Computed values

compound	space group	case	lab value	method	remark	result
In3Pt	No. 139	-	-	PET-OMat-S (machine-learned potential)	-	volume 21.9 Å³/atom
OSn	No. 29	-	OSn (P4/nmm): refractive index 2.78 (at 589 nm)	DFT-HSE06	-	onset of strong absorption (10 per μm) 3.319 eV; reflectance at 589 nm 20.68 %; refractive index at 589 nm 2.668; extinction coefficient at 589 nm 0.000; refractive index at 193 nm 1.588; extinction coefficient at 193 nm 1.398
AsCdInS	No. 160	-	-	SOGGA	-	shear modulus (Hill average) 21.94 GPa; Young's modulus (Hill average) 58.59 GPa; elastic constant C11 95.29 GPa; elastic constant C12 44.65 GPa; elastic constant C13 38.16 GPa; elastic constant C33 99.49 GPa
Co4Ir3Ru	No. 8	-	-	HSEsol	-	density of states within about 0.2 eV of the Fermi level 0.514 states/eV per atom; spin polarisation near the Fermi level 9.30 %; largest spin moment on one atom 2.215 μB
open-framework Si (Si24)	-	-	a = 3.818, b = 10.692, c = 12.637 Å (powder X-ray diffraction, on the paper's own axes), density 2.163 g/cm³ (Si24)	DFT-HSE06	-	lattice constant a 3.822 Å; lattice constant b 10.68 Å; lattice constant c 12.67 Å; density 2.164 g/cm³; mean distance to the nearest neighbour 2.337 Å; shortest distance from Si to its first shell of neighbours 2.332 Å
TaNb2WCo8	P3m1	-	-	MACE-MPA-0 (machine-learned potential)	without LO-TO splitting	highest zone-center phonon frequency 315 cm-1
CaPdGa	P21/c	-	-	MACE-MPA-0 (machine-learned potential)	-	volume 21.5 Å³/atom
GaIn2N6Sc3	No. 6	-	-	DFT (LDA)	-	mean electron effective mass 0.25 m_e
Be4P3Rb	No. 166	-	-	MACE-MPA-0 (machine-learned potential)	-	bulk modulus 69 GPa
ordered Sc3As2Se0.5S0.5	No. 5	-	-	DFT-r2SCAN	-	formation energy -1.78 eV/atom
NaC9H7O7	No. 2	uniaxial strain ∥ [001]: -1%	unstrained NaC9H7O7 (P-1): volume 10.08 Å³/atom (296 K, diffraction)	DFT-PBEsol	-	volume 10.1 Å³/atom
F	No. 12	-	-	DFT-r2SCAN	-	mean electron effective mass 1.82 m_e
Br6CaCr	No. 148	-	-	DFT-HSE06	-	formation energy -1.23 eV/atom
Ti2Mo5	I4/mmm	-	-	HSE12s	-	volume 15.4 Å³/atom
V2Pd	Cmmm	-	-	r2SCAN+rVV10	doubtful: it includes the strain energy of another functional's geometry	formation energy -0.06 eV/atom
Ag3TiF7	Cm	-	-	DFT-HSE06	-	calculated smallest direct gap 3.192 eV